Computed values

Q: What does revPBE give for HfO₂ (P4₂/nmc) (under biaxial strain of +3% in the (110) plane)?
A: The mean atomic volume is 12.1 Å3/atom.
Experimentally, unstrained HfO2 (P21/c) has a volume of 11.53 Å³/atom (diffraction).

Task: estimate the PBE result for Cs2CuInBr6 (I4/mmm) (+0.75% biaxial strain in the (110) plane).
Answer: mean atomic volume 35.3 Å3/atom

Task: estimate the r2SCAN result for Hf₄ZrN₅ (I4/mmm).
Answer: mean atomic volume 11.6 Å3/atom

Q: What does MACE-MPA-0+D3(BJ) (machine-learned potential) give for CaO?
A: The mean atomic volume is 13.7 Å3/atom.
As measured, it has a volume of 13.92 Å³/atom (300 K, diffraction).